Simulation summary

hexagonal BN, ε_biax = +2% in the (0001) plane by rVV10 -> electron band mass 0.55 mₑ
FeF2 in P42/mnm by GGA-PBEsol -> Hill shear modulus 33.33 GPa, VRH Young's modulus 90.74 GPa, largest on-site spin moment 3.270 Bohr magnetons, VRH Poisson's ratio 0.361, isotropic aggregate V_P 5.914 km/s; vs experimental value: ordered moment 3.93 μB (rutile, single crystal, for Fe, high-energy nonresonant magnetic x-ray diffraction)
SnGeSe4 in P2/m, +3% biaxial strain in the (100) plane by PBE+D3(BJ) -> electronic density of states near the Fermi level (within about 0.2 eV) 0.235 states/eV per atom, mean in-plane stress σ_∥ (positive = tensile) 2.560 GPa
rock-salt IK, at a pressure of 1.5 GPa by r²SCAN+D3(BJ) -> electron band mass 0.32 mₑ; vs experimental value: IK (Fm-3m) at ambient pressure: electron mass 0.536 m_e (polaron mass, cyclotron resonance)
CSiTi2 in Pmc21 by r²SCAN -> calculated E_g 0.00 eV
BrClN2Zr2 in Pmm2, lattice parameters set to Ti2N2ClBr values by PET-OMat-S+D3(BJ) (machine-learned potential) -> frequency of the lowest Γ-point optical mode (negative values denote imaginary frequencies) 47.28 1/cm
O6PtSr2Te in I4/m, ε_biax = -0.75% in the (100) plane by SevenNet-l3i5 (machine-learned potential) -> strain energy 0.948 meV atom⁻¹, mean in-plane stress σ_∥ (positive = tensile) -1.454 GPa
Al8Cu4Th in I4/mmm by AM05 (remark: doubtful: it includes the strain energy of another functional's geometry) -> E_form -0.29 eV/atom
MnP-type FeP in Pnma, -2% biaxial strain in the (001) plane by GGA-PBEsol (remark: not the ground state) -> a-axis lattice constant 4.994 Å, length of lattice vector b 2.947 Å, c-axis length 5.783 Å, D_calc 6.776 g/cm³, average nearest-neighbor distance 2.190 Å, min. Fe–1NN distance 2.190 Å; vs experimental value: FeP (Pnma): a = 5.099, b = 3.251, c = 5.695 Å (diffraction, on the paper's own axes); unstrained FeP (Pnma): density 6.24 g/cm³ (X-ray)
SiSn in P3m1 by r²SCAN+rVV10 -> calculated E_g 0.00 eV
Bi2PbSb2Te7 in P3m1 by LDA (remark: doubtful: the gap is so narrow that the bands may be inverted) -> electron band mass 0.10 mₑ
AsNb2P in Imm2, +4.5% shear deformation between [010] and [100] by GGA-PBEsol (remark: doubtful) -> electronic density of states near the Fermi level (within about 0.2 eV) 0.174 states/eV per atom, Fermi velocity averaged over the Fermi surface 3.048 10⁵ m/s
AlAs2In6P5 in I4mm by PET-OMAD-S (machine-learned potential) (remark: without LO-TO splitting) -> ω_max(Γ) 374 1/cm
AlGa2S6Sc in R3 by r²SCAN (remark: doubtful: it includes the strain energy of another functional's geometry) -> E_form -1.13 eV/atom
LaO6Sc2Y in P-3m1, ε_biax = -1% in the (0001) plane by GGA-PBE -> calculated E_g 3.25 eV
tetragonal NbO4Y in I41/a, at a pressure of 5 GPa by r²SCAN -> D_calc 5.690 g/cm³, average nearest-neighbor distance 1.944 Å, shortest interatomic distance involving Nb 1.871 Å; vs experimental value: NbO4Y (fergusonite, tetragonal, I41/a) at ambient pressure: density 5.7 g/cm³ (natural mineral)